Simulation summary

Within r2SCAN, AuCuIrMg₃Y₃ (P-6, no. 174) is found to have an average volume per atom of 21.5 A^3/atom.
Within r2SCAN, IrLa₄Sn₈ (Pmm2, no. 25) is found to have an average volume per atom of 28.6 A^3/atom.
Within r2SCAN, CuHf₂Rh (P4/mmm, no. 123) is found to have an average volume per atom of 17.0 A^3/atom.
Within r2SCAN, Al₃MgY₂ (P6₃/mmc, no. 194) is found to have an average volume per atom of 21.3 A^3/atom.
Ba₄I₂PdTe (P2/m, no. 10) was studied in r2SCAN+rVV10, where its average volume per atom equals 41.8 A^3/atom.
C₂₂H₄₂ (P-1, no. 2) was studied in r2SCAN+rVV10, where its average volume per atom equals 7.4 A^3/atom. Experiment gives C22H42 (P-1) a volume of 7.97 Å³/atom (173 K, diffraction).
Within r2SCAN+U, KV(SO4)2 (R-3) is found to have an average volume per atom of 13.2 A^3/atom.
Within r2SCAN+rVV10, LaNa₃Pu₂Se₆ (C2/m, no. 12) is found to have an average volume per atom of 26.9 A^3/atom.
U₂CmO₆ (Cc, no. 9) was studied in r2SCAN+U, where its average volume per atom equals 13.6 A^3/atom.
Within r2SCAN+rVV10, CeDy₃K₃S₈ (R-3m, no. 166) is found to have an average volume per atom of 27.2 A^3/atom.
Within r2SCAN, Mg5TiZn6 (Cmmm) is found to have an average volume per atom of 16.8 A^3/atom.
CsCu₂I₈Tc (C2/m, no. 12) was studied in r2SCAN+U+rVV10, where its average volume per atom equals 36.5 A^3/atom.